DFT-PBEsol predicts that HfTiGe2 (space group #123) has a bulk modulus of 120 GPa.
DFT-PBE predicts that alpha-NaFeO2-type potassium bismuth sulfide (on the lattice of TlBiS2) (remark: doubtful) has a m_h* (harmonic average over directions) of 1.986 m_e.
DFT (r2SCAN) predicts that calcite-type ScBO3 (space group R-3c) (at 4.5 GPa) (remark: doubtful) has a m_h* (harmonic average over directions) of 1.709 m_e.
PET-OMat-S (machine-learned potential) predicts that CsCl-type cobalt aluminide (+0.8% biaxial strain in the (001) plane) has an elastic strain energy of 1.168 meV/atom and a ⟨σ_∥⟩ (tension positive) of 2.049 GPa.
PET-OMAD-S (machine-learned potential) predicts that CdAgSb (space group F-43m) has a Voigt–Reuss–Hill shear modulus of 7.06 GPa, an E_VRH of 20.47 GPa, a single-crystal elastic constant C11 of 71.73 GPa, a single-crystal elastic constant C12 of 65.44 GPa, a single-crystal elastic constant C44 of 12.03 GPa and a Poisson's ratio (Hill) of 0.450.
DFT-PBEsol predicts that antifluorite potassium telluride (+2% biaxial strain in the (001) plane, other dimensions held) has an elastic strain energy of 2.876 meV/atom and a ⟨σ_∥⟩ (tension positive) of 0.626 GPa.
DFT (r2SCAN) predicts that α-gallium nitride (at 9 GPa) has a volume per atom of 11 Å³/atom. Experimentally, GaN (P63mc) at ambient pressure has a volume of 11.52 Å³/atom (diffraction).
DFT-PBEsol gives α′-Ag3In (space group Pm-3m) (at 7.5 GPa) a Fermi velocity averaged over the Fermi surface of 12.77 10⁵ m/s, a Voigt–Reuss–Hill shear modulus of 36.69 GPa, an E_VRH of 101.6 GPa, a single-crystal elastic constant C11 of 167.4 GPa, a single-crystal elastic constant C12 of 135.1 GPa and a single-crystal elastic constant C44 of 63.02 GPa. Measurements on Ag3In (alloy, P63/mmc) at ambient pressure find a Young's modulus of 82.3 GPa (303 K, nanoindentation).
DFT-PBEsol gives NaCl-type strontium selenide a volume per atom of 30 Å³/atom. Experimentally, SrSe (Fm-3m) has a volume of 30.23 Å³/atom (diffraction).
DFT (r2SCAN) predicts that Ag2InSn (space group P4/mmm) has a lattice parameter a of 4.397 Å, a c of 4.358 Å, a crystallographic density D_x of 8.854 g/cm^3 and an average distance from each atom to its closest neighbor of 3.095 Å.
rVV10 predicts that BN (boron nitride) (space group #187) (started as P-6m2) has an energy relative to zinc blende of -88.66 meV/atom.
PET-MAD-S 1.6 (machine-learned potential) gives zinc blende aluminum phosphide (+2% biaxial strain in the (001) plane) a volume per atom of 21 Å³/atom.
DFT (LDA) gives Be2ZnCu3 (space group #164) a formation enthalpy of -0.1 eV per atom.
DFT-PBEsol predicts that B2 ZrRu (space group #221) (at 6 GPa) has a λ of 0.171 and an average distance an electron travels between collisions at 300 K of 31.99 nm.
DFT (r2SCAN) predicts that hexagonal close-packed silver (at 4.5 GPa) has a density of states N(E) averaged over approximately E_F ± 0.2 eV of 0.262 states/eV per atom, a Fermi velocity averaged over the Fermi surface of 14.25 10⁵ m/s, a direction-averaged Drude plasma frequency of 9.408 eV, a Drude ħω_p (ab-plane component) of 9.432 eV, an intraband plasma energy for polarisation parallel to the c axis of 9.360 eV and an orientation-averaged ρλ product of 8.218 10⁻¹⁶ Ω m². In experiments on Ag (Fm-3m) at ambient pressure, the plasma energy is 9.01 eV, the plasma energy is 9.17 eV (Drude fit to measured dielectric function) and the plasma energy is 9 eV.
optB88-vdW predicts that InAu2Sb (space group #187) has a volume per atom of 24 Å³/atom.
RPBE predicts that ZnO (space group F-43m) (at 5 GPa) has a volume per atom of 12 Å³/atom. Measurements on ZnO (P63mc) at ambient pressure find a volume of 11.90 Å³/atom (293 K, diffraction).
DFT (r2SCAN) gives cristobalite-like boron phosphate (+0.5% biaxial strain in the (110) plane) (remark: doubtful) a shortest P–neighbor distance in the first coordination shell of 1.528 Å and a longest P–X distance (X = first-shell neighbor) of 1.528 Å.
MACE-MPA-0 (machine-learned potential) gives NaNGeO (space group #160) (remark: doubtful: the cell is unstable against strain in DFT) a bulk modulus of 20 GPa.
PET-OMat-S (machine-learned potential) predicts that WMoC (space group #109) (remark: without LO-TO splitting) has a highest phonon wavenumber at q = 0 (without LO–TO splitting) of 718 cm⁻¹.
DFT-PBEsol predicts that CuRu3 (space group #123) (on the lattice of CuAl3) has a density of states N(E) averaged over approximately E_F ± 0.2 eV of 1.470 states/eV per atom, a Fermi velocity averaged over the Fermi surface of 3.358 10⁵ m/s, a direction-averaged Drude plasma frequency of 6.321 eV, a Drude ħω_p (ab-plane component) of 7.021 eV, an intraband plasma energy for polarisation parallel to the c axis of 4.614 eV and an orientation-averaged ρλ product of 5.324 10⁻¹⁶ Ω m².
MS2 predicts that cesium silver antimony chloride double perovskite (space group #225) (at 6 GPa) has an electron band mass of 0.36 m_e.
DFT (r2SCAN) gives gray tin (tin) (-2.4% uniaxial strain along [110], other dimensions held) a density of states N(E) averaged over approximately E_F ± 0.2 eV of 0.028 states/eV per atom, an elastic strain energy of 5.356 meV/atom and a uniaxial tensile stress (negative in compression) of -2.036 GPa.
GLLB-SC gives MgGeN2 (magnesium germanium nitride) (space group #166) (+3% biaxial strain in the (0001) plane, other dimensions held) a m_h* (harmonic average over directions) of 0.595 m_e.
DFT (r2SCAN) predicts that AgCuTi (space group P3m1) has a density of states N(E) averaged over approximately E_F ± 0.2 eV of 0.802 states/eV per atom, a Fermi velocity averaged over the Fermi surface of 3.307 10⁵ m/s, a Voigt–Reuss–Hill shear modulus of 25.87 GPa, an E_VRH of 72.24 GPa, a single-crystal elastic constant C11 of 154.9 GPa and a single-crystal elastic constant C12 of 86.08 GPa.
DFT-PBEsol predicts that B3 beryllium telluride has a single-crystal elastic constant C44 of 50.22 GPa, a Poisson's ratio (Hill) of 0.225, a polycrystalline longitudinal elastic wave velocity v_l of 4.724 km s⁻¹, a transverse sound velocity v_t of the polycrystalline aggregate of 2.815 km s⁻¹ and a θ_D from elastic constants of 330.6 K.
DFT-PBEsol predicts that wurtzite ZnS (space group P63mc) (+0.8% uniaxial strain along [0001]) has a lattice parameter a of 3.771 Å, a c of 6.252 Å, a crystallographic density D_x of 4.203 g/cm^3, an average distance from each atom to its closest neighbor of 2.319 Å, a shortest Zn–neighbor distance in the first coordination shell of 2.319 Å and a longest Zn–X distance (X = first-shell neighbor) of 2.328 Å. Measurements on unstrained ZnS (wurtzite 2H, P63mc) find a density of 4.09 g/cm³ (X-ray density). Measurements on unstrained ZnS (wurtzite, P63mc) find a = 3.82, c = 6.25 Å.
DFT (r2SCAN) predicts that NbW3 (space group #221) (remark: doubtful: it includes the strain energy of another functional's geometry) has a formation enthalpy of 0.6 eV per atom.
DFT-PBEsol gives VO (space group Pm-3m) (on the lattice of NbO) (remark: without LO-TO splitting) a highest phonon wavenumber at q = 0 (without LO–TO splitting) of 379 cm⁻¹.
MACE-MPA-0 (machine-learned potential) gives MoAg (space group #51) (remark: without LO-TO splitting) a highest phonon wavenumber at q = 0 (without LO–TO splitting) of 175 cm⁻¹.
DFT (LDA) predicts that WRuSi (space group #216) has a formation enthalpy of -0.2 eV per atom.
DFT-PBE predicts that TiWN (space group P4/nmm) has a formation enthalpy of -0.3 eV per atom.